First-principles data

Within DFT-PBE, ScCu3In2O6 (C2/m) is found to have a lattice constant a of 11.78 Å, a lattice constant b of 3.320 Å, a lattice constant c of 9.628 Å, a density of 5.582 g/cm³, a mean distance to the nearest neighbour of 1.933 Å and a β of the conventional cell of 117.5 °. Within DFT-PBEsol, Hf2Ga6C (Fm-3m) is found to have a volume of 15.9 Å³/atom. CdI2-type FeBr2 was studied in rev-vdW-DF2, where its magnetic moment equals 0.00 μB/atom. Experimentally, it has a saturation moment per atom of 1.416 μB (in a saturating field, 4.2 K, magnetization above the metamagnetic transition at 3.15 T). Within PW91, NbGa3 (I4/mmm) is found to have a density of states within about 0.2 eV of the Fermi level of 0.163 states/eV per atom and a mean Fermi velocity of 3.350 10⁵ m/s. Within GW (G₀W₀@PBE), corundum-type In2O3 is found to have a calculated smallest direct gap of 2.318 eV. As measured, In2O3 (Ia-3) has a band gap of 2.6 eV. BiVO4 (P-4m2) (P = 20 GPa) was studied in DFT-PBE, where its lattice constant a equals 3.471 Å, its lattice constant c equals 5.087 Å, its density equals 8.777 g/cm³, its mean distance to the nearest neighbour equals 2.093 Å, its shortest distance from Bi to its first shell of neighbours equals 2.248 Å and its longest distance from Bi to its first shell of neighbours equals 2.248 Å. As measured, BiVO4 (pucherite, Pbcn) at ambient pressure has a density of 6.57 g/cm³ (calculated from X-ray cell). Within DFT-r2SCAN, MoWO6 (P4/mmm) (remark: without LO-TO splitting) is found to have a highest zone-center phonon of 1011 cm-1. Within PBE0, Pb2TiSnO6 (P4mm) is found to have a calculated band gap of 3.65 eV. AlP (P-6m2) was studied in DFT (LDA), where its volume equals 16.1 Å³/atom. Within PET-OMat-S (machine-learned potential), Ce3ZrO8 (C2/c) (under biaxial strain of +3.6% in the (010) plane) is found to have an energy relative to the unstrained cell of 31.15 meV/atom and a mean in-plane stress, positive in tension of 9.274 GPa. Within r2SCAN+rVV10, Sr2N (R-3m) is found to have a volume of 29.5 Å³/atom. NbW2MoS8 (Pmm2) (under biaxial strain of +1% in the (010) plane) was studied in PBE+D3(BJ), where its density of states within about 0.4 eV of the Fermi level equals 0.236 states/eV per atom, its energy relative to the unstrained cell equals 2.760 meV/atom and its mean in-plane stress, positive in tension equals 2.674 GPa. LiH (Fm-3m) (uniaxial [111] strain of +2%, laterally clamped) was studied in DFT-PBE (remark: without LO-TO splitting), where its highest zone-center phonon equals 570 cm-1. In the lab, unstrained LiH (Fm-3m) shows a highest zone-centre phonon of 592 cm⁻¹ (zone-centre TO phonon). Co4HfZrSi4 (Cmmm) (+2.25% shear strain between [001] and [100]) was studied in DFT-PBE, where its density of states within about 0.2 eV of the Fermi level equals 0.524 states/eV per atom. Ca2PbSnF8 (P4mm) was studied in PBE+D3 (remark: doubtful: it includes the strain energy of another functional's geometry), where its formation energy equals -3.00 eV/atom. A 2D slab of CoCrO4 was studied in DFT-PBEsol, where its work function equals 7.30 eV.